Calculated properties

monoclinic Mo2WNbS8 (#8), at 1.5 GPa / PBE+D3(BJ) / volume per atom 17 A^3/atom
tetragonal ZrGeO4 (#119), +3% biaxial strain in the (110) plane / PBEsol+D3(BJ)-ATM / volume per atom 13 A^3/atom; vs measured: unstrained ZrGeO4 (I41/a): volume = 10.41 Å³/atom (diffraction)
tetragonal RuZrSr2O6 (#123) / PBE / E_f -2.5 eV/atom
Ge3Si5 (P3m1), -1% biaxial strain in the (0001) plane / PBE / calculated energy band gap 0.4 eV